Computed values

tetragonal Cd3MgTe4 (space group I-42m, no. 121) by r²SCAN (remark: without LO-TO splitting) => top optical phonon 248 cm-1
orthorhombic Sn4Ge3Si3 (space group Imm2, no. 44) by MACE-MPA-0 (machine-learned potential) (remark: without LO-TO splitting) => top optical phonon 367 cm-1
tetragonal PtSrGe2Si (space group I4mm, no. 107) by GGA-PBEsol (remark: without LO-TO splitting) => top optical phonon 345 cm-1
orthorhombic CuIrTa (space group Cmcm, no. 63) by HSE (remark: without LO-TO splitting) => top optical phonon 276 cm-1
zinc-blende GaN, under 4 GPa pressure by Tersoff (force field) (remark: without LO-TO splitting) => top optical phonon 809 cm-1; vs experiment: GaN (F-43m) at ambient pressure: highest zone-centre phonon 552 cm⁻¹
trigonal Ti6N (space group P-31m, no. 162) by HSE (remark: without LO-TO splitting) => top optical phonon 560 cm-1
MgZnCdSnSe4 (space group I-4) by HSE (remark: without LO-TO splitting) => top optical phonon 254 cm-1
orthorhombic In5P2As2Sb (space group Imm2, no. 44) by PET-OMAD-S (machine-learned potential) (remark: without LO-TO splitting) => top optical phonon 310 cm-1
rhombohedral GaRuSr2 (space group R3m, no. 160) by HSE (remark: without LO-TO splitting) => top optical phonon 245 cm-1
tetragonal Ag2BaSi2 (space group I4/mmm, no. 139), +2% biaxial strain in (110), no Poisson relaxation by r²SCAN (remark: without LO-TO splitting) => top optical phonon 330 cm-1
monoclinic AlGa3N3As (space group Pm, no. 6) by SevenNet-0 (machine-learned potential) (remark: without LO-TO splitting) => top optical phonon 522 cm-1
cubic AlCo7 (space group Fm-3m, no. 225) by PET-OMat-S (machine-learned potential) (remark: without LO-TO splitting) => top optical phonon 364 cm-1
tetragonal Mg2Sr2SiGe (space group P4mm, no. 99), [110] axis strained uniaxially by -0.75% by GGA-PBEsol (remark: without LO-TO splitting) => top optical phonon 290 cm-1
tetragonal Ru5Ag2 (space group I4/mmm, no. 139), constrained to the Ag2Cu5 lattice by GGA-PBEsol (remark: without LO-TO splitting) => top optical phonon 310 cm-1
monoclinic In4N3As (space group Pm, no. 6) by GFN1-xTB (tight binding) (remark: without LO-TO splitting) => top optical phonon 425 cm-1
BeHg2Zn2Se5 (space group I-4m2) by PET-OMAD-S+D3(BJ) (machine-learned potential) (remark: without LO-TO splitting) => top optical phonon 487 cm-1
Cd2Mg3STe4 (space group R3m) by PET-MAD-S 1.6+D3(BJ) (machine-learned potential) (remark: without LO-TO splitting) => top optical phonon 304 cm-1
Sr6TiO8 (space group Fm-3m) by r²SCAN (remark: without LO-TO splitting) => top optical phonon 549 cm-1
ω-Zr (space group P6/mmm) by SevenNet-0 (machine-learned potential) (remark: without LO-TO splitting) => top optical phonon 101 cm-1
trigonal Sn2WS2Se4 (space group P3m1, no. 156) by r2SCAN+rVV10 (remark: without LO-TO splitting) => top optical phonon 344 cm-1
orthorhombic PbGe3Si (space group Imm2, no. 44), [010] axis strained uniaxially by -1.5% by r²SCAN (remark: without LO-TO splitting) => top optical phonon 419 cm-1
rhombohedral ScAg2NaCl6 (space group R-3, no. 148), [1-100] axis strained uniaxially by -2% by GGA-PBEsol (remark: without LO-TO splitting) => top optical phonon 283 cm-1
triclinic GaCl3 (space group P-1, no. 2), under 1.5 GPa pressure by rVV10 (remark: without LO-TO splitting) => top optical phonon 424 cm-1
tetragonal Mo4Ta (space group I4/m, no. 87), (001)-plane biaxial strain: +3.6% by HSEsol (remark: without LO-TO splitting) => top optical phonon 246 cm-1
trigonal Cu2AgPd3 (space group P-3m1, no. 164) by r²SCAN (remark: without LO-TO splitting) => top optical phonon 245 cm-1
tetragonal AgLaOSe (space group P4/nmm, no. 129), +2% uniaxial deformation along [001], cell otherwise fixed by MACE-MPA-0 (machine-learned potential) (remark: without LO-TO splitting) => top optical phonon 420 cm-1
tetragonal CdAuNi2 (space group P4/mmm, no. 123) by PET-MAD-S 1.6 (machine-learned potential) (remark: without LO-TO splitting) => top optical phonon 225 cm-1
rhombohedral Hf2SrBaO6 (space group R3, no. 146) by r²SCAN (remark: without LO-TO splitting) => top optical phonon 674 cm-1
cubic RuMoNbZr (space group F-43m, no. 216) by HSE (remark: without LO-TO splitting) => top optical phonon 229 cm-1
AlCu3 (space group Pmmm) by PET-OMAD-S (machine-learned potential) (remark: without LO-TO splitting) => top optical phonon 312 cm-1
TaIr2Cu (space group I4/mmm), +1.6% biaxial strain in the (001) plane by PET-MAD-S 1.6 (machine-learned potential) (remark: without LO-TO splitting) => top optical phonon 184 cm-1
SnSi3 (space group R-3m), on the lattice of GeSi3 by MACE-MPA-0 (machine-learned potential) (remark: without LO-TO splitting) => top optical phonon 512 cm-1